Formula	Symmetry	System	Theory	Remark	Result	experimental value
barium copper oxide BaCuO4	P-1	-	WC	-	volume 14.1 Å³/atom	-
CdPb2SeTe2	P-3m1	As-on-Te substitution (As_Te), 1 out of 8	r2SCAN	-	lattice constant a 4.414 Å; lattice constant c 10.69 Å; mean distance from the doped site to its 6 nearest neighbours 2.956 Å; change in volume per atom -2.110 %	-
Ba3Ca3AsP5	R3	-	optB88-vdW	doubtful: the gap is so narrow that the bands may be inverted	hole mass (harmonic mean over directions) 0.711 m_e	-
intermetallic NiCu2Al2	Cm	-	PBEsol	-	bulk modulus 151 GPa	-
potassium tetrafluoroargentate(III)	I4/mcm	-	DD-r2SCANH	-	calculated gap between filled and empty levels 6.969 eV	-
ordered InP0.25As0.75	Pmn2_1	(100) slab, slab thickness = 10.7 Å	HISS	-	electron affinity 3.92 eV	-
lanthanum lutetium scandium oxide La2LuScO6	P-6m2	-	PBEsol	without LO-TO splitting	top optical phonon 645 cm-1	-
Zn2CdS2Te	Imm2	Cu-on-Zn substitution (Cu_Zn), 25% Cu substitution	DD-RSH-CAM	doubtful	net spin moment of the cell 0.000 μB; largest spin moment on one atom 0.000 μB	-
BaP3	C2/m	Sn substituting for P (3-fold site), 1 in 24	r2SCAN	doubtful: the moment doesn't fit the electron count, so bands are partly filled on this k-mesh	net spin moment of the cell 0.832 μB; largest spin moment on one atom 0.069 μB	-
intermetallic Co3Ag2	P3m1	-	BLYP	doubtful: it includes the strain energy of another functional's geometry	energy of formation 0.29 eV/atom	-
gallium niobate	C2/m	-	r2SCAN	-	lattice constant a 12.49 Å; lattice constant b 3.794 Å; lattice constant c 6.624 Å	a = 12.66, b = 3.792, c = 6.615 Å (diffraction, on the paper's own axes)
fluorite-type Ga2Au	-	(111) slab, slab thickness = 7.0 Å	r2SCAN	-	surface energy 0.73 J/m2	-
intermetallic Y4PtAu3	Pmm2	neutral Y vacancy (V_Y) (next to 5 Au and 2 Pt), 32-atom simulation cell, with respect to the elemental phases	r2SCAN	-	defect formation energy 3.19 eV	-
HfWSi	Pnma	Al substituting for W, 1 in 8	PBEsol	-	density of states within about 0.4 eV of the Fermi level 0.388 states/eV per atom	-
ordered In0.75Ga0.25P	Pmm2	neutral In-on-Ga antisite (In_Ga), cell size N_atoms = 32	HSEsol	-	calculated widest gap near the Fermi level 1.494 eV; calculated gap between filled and empty levels 1.494 eV	In0.75Ga0.25P (P63mc): band gap 1.6 eV (nanostructure, 10 K, photoluminescence assigned to band-to-band emission)
scandium monoxide	R-3m	(11-20) slab, slab thickness = 4.9 Å	HSE06	-	work function 2.66 eV	-
intermetallic AgCu2Al	P4mm	neutral Cu vacancy (V_Cu) (9-fold site), cell size N_atoms = 32	r2SCAN	-	density of states within about 0.4 eV of the Fermi level 0.264 states/eV per atom	-
In2TeMoO8	Cmmm	-	HSE06	doubtful	calculated band gap 0.72 eV	-
intermetallic LaPd5Al2	I4/mmm	(100) slab, slab thickness = 4.2 Å	PBEsol	-	surface energy 1.47 J/m2	-
D022 NbPd3	I4/mmm	Li substituting for Pd (site 1 of 2), 16.7% Li	rMGGAC	-	density of states within about 0.4 eV of the Fermi level 0.593 states/eV per atom	-
ordered Ba0.5Ca0.5N2	C2	neutral Ca vacancy (V_Ca), 24-atom simulation cell, with respect to the elemental phases	OFR2	doubtful: it includes the strain energy of another functional's geometry	defect formation energy 3.02 eV	-
CaMg5As4	P-3m1	(11-20) surface, 6.4 Å film	PBEsol+D3(BJ)	doubtful: it includes the strain energy of another functional's geometry	surface energy 1.24 J/m2	-
PuB12	Fm-3m	(001) surface, 11.1 Å film	PBEsol+SOC	-	surface energy 4.08 J/m2	-
A15 SnTa3	-	Ni-on-Sn substitution (Ni_Sn), 1 out of 8	PBEsol	-	density of states within about 0.4 eV of the Fermi level 1.057 states/eV per atom	-